beta′-MoO3 (P21/c), -2% (001) biaxial strain / r2SCAN / calculated band gap 2.2 eV [lab value: unstrained MoO3 (orthorhombic layered, Pnma): band gap = 3.0 eV]
Ca3InO (Pm-3m), under an applied pressure of 4 GPa / r2SCAN / DOS near EF (about ±0.2 eV) 0.658 states/eV per atom / polarization-averaged intraband plasma energy 3.823 eV / bulk resistivity × MFP, directional mean 15.43 10⁻¹⁶ Ω m²
Ga2Al2BAs5 (R3m), +1.5% (10-10) biaxial strain / PBEsol (remark: without LO-TO splitting) / highest phonon wavenumber at q = 0 (without LO–TO splitting) 609 cm^-1
Cs3NbSe3Te (R3m) / r2SCAN / ρ_calc 4.182 g/cm³ / mean nearest-neighbour distance 2.892 angstrom / lattice parameter along the a axis 11.63 angstrom / lattice constant c 8.704 angstrom / average distance between Cs and its 13 nearest neighbours 4.157 angstrom
Ga3AlPAs3 (P3m1), +1% biaxial strain in the (0001) plane / HSE06 / calculated band gap 1.5 eV
LaAg2Al2 (I4/mmm) / LDA / softest optical mode frequency at q = 0 (negative if unstable) 61.96 cm^-1
ZrTiMo (P3m1) / HSE06 / heat of formation 0.1 eV/atom
ordered Si0.5Sn0.5 (P-6m2) / PET-OMAD-S (machine-learned potential) / κl,avg (300 K) 31.46 W/m·K / lattice thermal conductivity perpendicular to the c axis at 300 K 34.09 W/m·K / lattice contribution to the c-axis thermal conductivity at 300 K 26.19 W/m·K / isotropic average of the lattice thermal conductivity tensor at 300 K in the absence of isotopic disorder 35.51 W/m·K